Calculated properties

r2SCAN-L run on RhIn2 (P4/mmm) finished: volume = 21.5 Å³ per atom
HISS run on In5N2AsSb2 (R3m, no. 160) finished: volume = 24.5 Å³ per atom
r2SCAN meta-GGA run on Cs2SICl3Br2 (Fmm2, no. 42) finished: volume = 34.4 Å³ per atom
r2SCAN meta-GGA run on nickel monogermanide (P2_13, no. 198) finished: volume = 12.7 Å³ per atom [measured: NiGe (Pnma): volume = 13.40 Å³/atom (diffraction)]
SevenNet-l3i5 (machine-learned potential) run on K3H2F (Immm, no. 71), at 1.5 GPa finished: volume = 20.4 Å³ per atom
MS0 run on BaPdSiGe2 (I4mm, no. 107), (100) in-plane biaxial strain of +3% finished: volume = 21.4 Å³ per atom
DFT-LDA run on HfPd2P2 (P-3m1) finished: volume = 15.7 Å³ per atom
WC run on Ba2MgF6 (P-3m1, no. 164) finished: volume = 14.1 Å³ per atom